DFT results

RhPdO2 [R-3m] was studied in MACE-MPA-0 (machine-learned potential), where its atomic volume equals 12.6 Å^3/atom. Within DFT-HSE06, Sc$_2$S$_2$Se [No. 71] is found to have a calculated band gap E$_g$ of 2.15 eV. Within DFT-PBEsol, BaGa$_2$B$_2$O$_7$ [No. 155] (in the SrGa$_2$B$_2$O$_7$ lattice) is found to have a calculated band gap E$_g$ of 4.16 eV. TaV$_5$W$_2$ [No. 139] was studied in DFT-HSE06, where its calculated band gap E$_g$ equals 0.00 eV. Within SevenNet-0 (machine-learned potential), PdZn$_5$ [No. 189] (remark: doubtful: it relaxed to a cell whose proportions differ from the given one's by over 8%) is found to have a frequency of the lowest Γ-point optical mode (negative values denote imaginary frequencies) of 51.19 cm-1. In experiments on KCuSe (P63/mmc), the volume is 24.06 Å³/atom (diffraction). KCuSe [No. 63] was studied in HSE03, where its atomic volume equals 36.1 Å^3/atom. V$_2$MoPd [No. 123] was studied in DFT-r2SCAN, where its frequency of the lowest Γ-point optical mode (negative values denote imaginary frequencies) equals 135.5 cm-1. Fr4Na4Te3Se [I4mm] (+2% uniaxial strain along [110]) was studied in DFT-r2SCAN, where its atomic volume equals 40.6 Å^3/atom. K$_3$RbAg$_2$Bi$_2$ [No. 6] was studied in DFT-HSE06 (remark: without LO-TO splitting), where its top zone-centre optical mode equals 163 cm-1. Ba2Sr3Pd [Immm] was studied in r2SCAN+SOC, where its N(E) within ~0.2 eV of E$_F$ equals 0.898 states/eV per atom. CdSnO$_2$ [No. 122] was studied in DFT (LDA) (remark: doubtful: it includes the strain energy of another functional's geometry), where its E$_f$ equals -1.19 eV per atom. When unstrained FeB (Pnma) is measured, the volume is 8.23 Å³/atom (300 K, diffraction). Within DFT-PBEsol, iron monoboride [No. 63] ((001)-plane biaxial strain: +1.2%) is found to have an atomic volume of 7.8 Å^3/atom.